compound & symmetry & case & measured & theory & calculated maximum bandgap in the neighbourhood of the Fermi energy [eV] & calculated E_gap (HOMO-LUMO) [eV] \\
\hline
Ga6AlN7 & R3m & - & - & HSE12 & 3.678 & 3.678 \\
Pb6S4SeTe & Cm & neutral sulfur vacancy defect (VS) (site 2 of 4), 36-atom simulation cell & - & B1WC & 1.303 & 1.303 \\
Ca3SiO & Pm-3m & P substituting for Si, 1 in 7 & undoped Ca3SiO (Pnma): band gap 0.87 eV (powder, diffuse reflectance) & HSE & 0.543 & 0.000 \\
ordered Ga0.8Al0.2Sb & I-4 & neutral antimony vacancy defect (VSb) (next to 4 Ga), 30-atom simulation cell & Ga0.8Al0.2Sb (alloy, F-43m): band gap 0.94 eV (300 K, cast ingot, p-type 8.6e17 to 2.8e18 cm-3, optical) & HSE & 0.588 & 0.000 \\